## rutile hafnium dioxide in P42/mnm, No. 136
revPBE results
calculated VBM–CBM gap: 4.12 eV
lab value: HfO2 (P21/c): band gap 5.9 eV

## iron monosulfide, free-standing 2D crystal
DFT (PBEsol) results
mean distance to the closest neighbouring atom: 2.156 Å
vertical height h between the lowest and highest atoms: 2.442 Å
cell parameter a: 3.554 Å
average distance from the S site to its 4 nearest neighbors: 2.156 Å

## NbWSe4 in P-6m2, No. 187
vdW-DF-cx results
volume: 20.8 Å³/atom

## RuNi3Si4 in Pm, No. 6, (001) biaxial strain, ε = -0.5%
CHGNet 0.3.0 (machine-learned potential) results
volume: 12.6 Å³/atom

## Ba3Nb2VO9 in P-3m1, No. 164
PBE+U results
cell parameter a: 5.853 Å
unit-cell edge length c: 7.187 Å

## Nb4VS8 in P63/mmc, No. 194
HSEsol results
largest local magnetic moment (spin contribution): 1.710 μB

## BaSrHgP2 in P3m1, No. 156
DFT-LDA results
D(E) averaged from about 0.2 eV below to about 0.2 eV above E_F: 0.107 states/eV per atom

## Cr3SnN in R-3m, No. 166, -3% (11-20) biaxial strain, out-of-plane dimension fixed
MS2 results
calculated VBM–CBM gap: 0.00 eV

## gray antimony (Sb), +2% (0001) biaxial strain, out-of-plane dimension fixed
SevenNet-0 (machine-learned potential) results
elastic strain energy: 6.414 meV atom⁻¹
mean in-plane stress (negative in compression): 1.491 GPa

## InGa2N3 in Cm, -1% biaxial strain in the (001) plane
DFT (PBEsol) results
cell parameter a: 12.06 Å
lattice parameter b: 3.257 Å
unit-cell edge length c: 7.925 Å
D_calc: 6.552 g/cm3
mean distance to the closest neighbouring atom: 1.966 Å
minimum distance from In to its nearest neighbors: 2.081 Å

## GST-124, free-standing 2D crystal
DFT (PBEsol) results
remark: doubtful
E_vac − E_CBM: 4.21 eV

## tantalum(V) oxide in Cm, No. 8
DFT (PBE) results
electron band mass: 2.30 m0

## SnGeO4 in Cmmm, +1% biaxial strain in the (001) plane
DFT (PBEsol) results
maximum first-shell bond length around tin: 2.104 Å
strain perpendicular to the (001) plane: -0.671 %

## Sc2AlN3 in R3, No. 146
DFT (PBE) results
harmonic mean of the directional hole effective masses: 0.540 m0
isotropic shear modulus μ (Hill approximation): 60.04 GPa
E_Hill: 158.0 GPa
C11: 247.8 GPa
C12: 158.7 GPa

## Ru3MnO8 in C2/m, No. 12, (001) biaxial strain, ε = +1.5%
PET-OMat-S (machine-learned potential) results
elastic strain energy: 4.128 meV atom⁻¹
mean in-plane stress (negative in compression): 4.068 GPa

## Ba3Ru2O7 in I4/mmm, No. 139, uniaxial strain ∥ [001]: -1%
DFT (PBEsol) results
volume: 13.9 Å³/atom